Calculated properties

According to DFT-HSE06, a sheet of SnGeRhVTe6 (+2.4% biaxial strain in its plane) has a highest spin moment of any atom of 2.019 Bohr magnetons.
At the DFT-HSE06 level, MnS (manganese(II) sulfide) [I-4m2] (+1% biaxial strain in the (001) plane) shows a highest spin moment of any atom of 4.382 Bohr magnetons. Measurements on unstrained MnS (α, Fm-3m) find an ordered moment of 5 μB (for Mn, 4.2 K).
According to DFT-PBEsol, LiCrS2 [C2/m] (+1% uniaxial strain along [001], other dimensions held) has a highest spin moment of any atom of 2.662 Bohr magnetons, a strain energy of 0.408 meV/atom and a σ (uniaxial, tension positive) of 1.065 GPa. Measurements on unstrained LiCrS2 (P-3m1) find an ordered moment of 2.26 μB (powder, for Cr, neutron diffraction).
At the DFT (LDA) level, MgFeO2 [C2/m] (remark: not the ground state) shows a highest spin moment of any atom of 3.376 Bohr magnetons.
At the PBE+U level, Y4Cr3O12 [R-3] shows a highest spin moment of any atom of 2.100 Bohr magnetons.
At the AM05 level, NaFeO2 [C2/m] (+0.8% biaxial strain in the (100) plane) shows a highest spin moment of any atom of 3.795 Bohr magnetons. As measured, unstrained NaFeO2 (β, Pna21) has an ordered moment of 4.2 μB (for Fe, 290 K).
At the DFT-r2SCAN level, FeRuIn2O6 [R3] (remark: doubtful) shows a highest spin moment of any atom of 4.014 Bohr magnetons.
At the revPBE level, Mg3FeSi2O8 [Pmc21] (+2.25% uniaxial strain along [010]) shows a highest spin moment of any atom of 3.638 Bohr magnetons.